Computed values

At the DFT (LDA) level, TiMoS₂Te₂ in P3m1, trigonal (remark: doubtful: it includes the strain energy of another functional's geometry) shows a ΔH_f of -0.81 eV/atom.
According to GW (G₀W₀@PBE), Mg₃SSe₂ in P3m1, trigonal has a theoretical E_g^dir of 4.234 eV.
At the DFT-PBEsol level, ordered AlTa₀.₅Nb₀.₅O₄ in Cm, monoclinic (+3.6% biaxial strain parallel to (001)) shows a cell parameter a of 12.59 Å, a lattice constant b of 3.911 Å, a c-axis lattice parameter of 6.357 Å, a ρ of 5.092 g/cm³, an average nearest-neighbour interatomic distance of 1.875 Å and a shortest Ta–X distance (X in the first shell) of 1.812 Å.
At the DFT-PBE level, CdP2 in Pa-3 shows a mean atomic volume of 21.7 A^3/atom. Measurements on CdP2 (Pna21) find a volume of 23.07 Å³/atom (diffraction).
According to HSE06@PBE, GaAlBN₃ in Cm, monoclinic (at 4 gigapascals) has a theoretical band gap of 2.79 eV.
According to DFT-PBE, ordered Mg₀.₂₅Hg₀.₅Zn₀.₂₅O in Pmmm, orthorhombic (at 3 gigapascals) has a density of states within about 0.2 eV of the Fermi energy of 0.153 states/eV per atom.
At the DFT-PBEsol level, CuGaS₂ in P4/mmm, tetragonal shows a θ_D from elastic constants of 411.8 K. Measurements on CuGaS2 (I-42d) find a Debye temperature of 356 K (single crystal).
According to DFT (LDA), ordered Sc₀.₂₅Ga₀.₂₅Al₀.₅N in P3m1, trigonal has a ΔH_f of -1.50 eV/atom.
At the GW (G₀W₀@PBEsol) level, ordered TiNCl₀.₅Br₀.₅ in Pmm2, orthorhombic shows a theoretical band gap of 1.60 eV.
According to SCAN, InGa3Al2As6 in P3m1 has a theoretical E_g^dir of 0.536 eV.
According to DFT-PBEsol, LiAlO₂ in P4₁2₁2, tetragonal has a theoretical E_g^dir of 4.628 eV.
According to DFT-PBE, ordered Ga₀.₇₅Al₀.₂₅As₀.₅Sb₀.₅ in Cm, monoclinic has a ΔH_f of -0.24 eV/atom.
According to DFT-PBEsol, Co₃Ni₃PdZn in P4mm, tetragonal (-1% biaxial strain parallel to (110)) has a cell parameter a of 2.540 Å, a c-axis lattice parameter of 13.87 Å, a ρ of 9.740 g/cm³, an average nearest-neighbour interatomic distance of 2.445 Å, a shortest Co–X distance (X in the first shell) of 2.399 Å and a d_max from Co to its first coordination shell of 2.613 Å.
According to DFT-PBE, KMo2AgC2 in P-6m2 (-0.75% uniaxial strain along [0001]) has a cell parameter a of 3.161 Å, a c-axis lattice parameter of 10.88 Å, a ρ of 6.400 g/cm³, an average nearest-neighbour interatomic distance of 2.319 Å, a shortest K–X distance (X in the first shell) of 2.896 Å and a d_max from K to its first coordination shell of 3.161 Å.
According to DFT-PBEsol, Co₂Ge in Pnma, orthorhombic has a density of states within about 0.4 eV of the Fermi energy of 1.063 states/eV per atom, a DOS spin polarization near E_F of -17.15 % and a maximum site-projected spin moment of 0.528 μB.
At the LAK level, ordered Mg₀.₅Zn₀.₅Cl₂ in P-4m2, tetragonal shows a m_e* of 0.44 mₑ.
According to DFT (LDA), CoAl in Cm, monoclinic (+2% biaxial strain parallel to (010)) has a density of states within about 0.2 eV of the Fermi energy of 0.918 states/eV per atom, a DOS spin polarization near E_F of -14.73 % and a maximum site-projected spin moment of 0.317 μB.
At the mBJ level, ordered PtS₁.₂₅Se₀.₇₅ in Cm, monoclinic shows a hole effective mass m_h* harmonically averaged over directions of 0.874 mₑ.
At the DFT-r2SCAN level, TlSe in F-43m, cubic shows a mean atomic volume of 36.7 A^3/atom. As measured, TlSe (I4/mcm) has a volume of 28.02 Å³/atom (diffraction).
According to DFT-PBEsol, Fe₂Mo in P6₃/mmc, hexagonal (+1% biaxial strain parallel to (10-10)) (remark: doubtful) has a mean atomic volume of 11.9 A^3/atom.
At the DFT-PBE level, Ta₂TiC₃ in C2/m, monoclinic (uniaxially strained by -4.5% along [100]) shows a density of states within about 0.4 eV of the Fermi energy of 0.290 states/eV per atom, an energy difference ΔE with respect to the unstrained lattice of 45.62 meV per atom and a uniaxial stress σ (positive in tension) of -31.72 GPa.
At the PET-OMAD-S (machine-learned potential) level, MoN in I4/mmm, tetragonal (remark: doubtful: it includes the strain energy of another functional's geometry) shows a relative energy vs. the P63mc polymorph of 280.4 meV per atom.
According to GW (G₀W₀@PBE), NaCl-type MgSe has a theoretical band gap of 2.86 eV. When MgSe (zincblende, F-43m) is measured, the band gap is 4.0 eV.
According to DFT-PBEsol, a nanosheet of TaNI has a theoretical band gap of 0.00 eV.